{"formula": "lithium iodide", "sg": "P63/mmc, #194", "xc": "r²SCAN+rVV10", "volume [Å³ per atom]": 26, "measured": "LiI (Fm-3m): volume = 27.00 Å³/atom (diffraction)"}
{"formula": "L12 MgAg3", "xc": "DFT (r2SCAN)", "volume [Å³ per atom]": 17, "measured": "volume = 17.34 Å³/atom (diffraction)"}
{"formula": "Zr4AlGe", "sg": "I422, #97", "xc": "DFT (r2SCAN)", "volume [Å³ per atom]": 20}
{"formula": "CrRu3", "sg": "P63/mmc", "xc": "DFT (r2SCAN)", "volume [Å³ per atom]": 13}
{"formula": "Hf4N3", "sg": "R3m, #160", "xc": "DFT-PBEsol", "volume [Å³ per atom]": 13}
{"formula": "HfTi2O", "sg": "C2/c", "xc": "DFT (r2SCAN)", "volume [Å³ per atom]": 15}
{"formula": "Li2Cu5Si4O14", "sg": "P-1, #2", "xc": "r²SCAN+U", "volume [Å³ per atom]": 11, "measured": "volume = 10.82 Å³/atom (diffraction)"}
{"formula": "TaO(AsO4)", "sg": "Pnma, #62", "xc": "r²SCAN+rVV10", "volume [Å³ per atom]": 16}
{"formula": "Y2GeO2", "sg": "I4/mmm, #139", "xc": "r²SCAN+rVV10", "volume [Å³ per atom]": 19}
{"formula": "half-Heusler LiMgAs", "xc": "r²SCAN+rVV10", "volume [Å³ per atom]": 19}
{"formula": "Lu2CdO4", "sg": "Fd-3m, #227", "xc": "r²SCAN0", "volume [Å³ per atom]": 15}
{"formula": "Ca2BiF", "sg": "P4/nmm", "xc": "DFT (r2SCAN)", "volume [Å³ per atom]": 29}
{"formula": "potassium aurate", "sg": "Pmmm, #47", "xc": "r²SCAN+rVV10", "volume [Å³ per atom]": 15, "measured": "volume = 15.75 Å³/atom (diffraction)"}
{"formula": "Cs2InAlF6", "sg": "Fm-3m, #225", "xc": "hybrid DFT (HSE06)", "volume [Å³ per atom]": 19}
{"formula": "MgIrZn2", "sg": "Cmcm, #63", "xc": "DFT (r2SCAN)", "volume [Å³ per atom]": 16}
{"formula": "SnGeO4", "sg": "P3121", "xc": "DFT (r2SCAN)", "volume [Å³ per atom]": 15}
{"formula": "MgInBr3", "sg": "Pnma, #62", "xc": "HSE06+D3", "volume [Å³ per atom]": 27, "measured": "volume = 28.69 Å³/atom (diffraction)"}
{"formula": "hafnium digermanide", "sg": "Cmcm, #63", "xc": "DFT (r2SCAN)", "volume [Å³ per atom]": 18, "measured": "volume = 18.03 Å³/atom (diffraction)"}
{"formula": "HfIn4C4", "sg": "P-3m1", "xc": "DFT-PBEsol", "volume [Å³ per atom]": 15}
{"formula": "Ni4InSb", "sg": "Cmcm", "xc": "DFT (r2SCAN)", "volume [Å³ per atom]": 14}
{"formula": "MgTi5O11", "sg": "Pnma, #62", "xc": "DFT (r2SCAN)", "volume [Å³ per atom]": 12}
{"formula": "TmFeH4", "sg": "Cmcm, #63", "xc": "DFT (r2SCAN)", "volume [Å³ per atom]": 8}
{"formula": "ScHfN2", "sg": "R-3m, #166", "xc": "DFT (r2SCAN)", "volume [Å³ per atom]": 11}
{"formula": "CaZn2(PO4)2", "sg": "P-1", "xc": "DFT (r2SCAN)", "volume [Å³ per atom]": 13}
{"formula": "Na2BeSiO4", "sg": "P21/c", "xc": "DFT (r2SCAN)", "volume [Å³ per atom]": 11, "measured": "Na2BeSiO4 (Pca21): volume = 10.51 Å³/atom (diffraction)"}
{"formula": "LiSbS", "sg": "P4/nmm, #129", "xc": "HSEsol", "volume [Å³ per atom]": 22}
{"formula": "Mg2Zr5O12", "sg": "P-1, #2", "xc": "r²SCAN+rVV10", "volume [Å³ per atom]": 12}
{"formula": "In3GaO6", "sg": "Ia-3, #206", "xc": "DFT (r2SCAN)", "volume [Å³ per atom]": 12}
{"formula": "Ag2CdGeS4", "sg": "I-4, #82", "xc": "r²SCAN+rVV10", "volume [Å³ per atom]": 23}
{"formula": "Sr6RhPt", "sg": "P-31c", "xc": "DFT (r2SCAN)", "volume [Å³ per atom]": 42}
{"formula": "gallium vanadate", "sg": "Cmcm, #63", "xc": "DFT (r2SCAN)", "volume [Å³ per atom]": 11}
{"formula": "Sc2Fe3Si", "sg": "P63/mmc, #194", "xc": "DFT (r2SCAN)", "volume [Å³ per atom]": 14}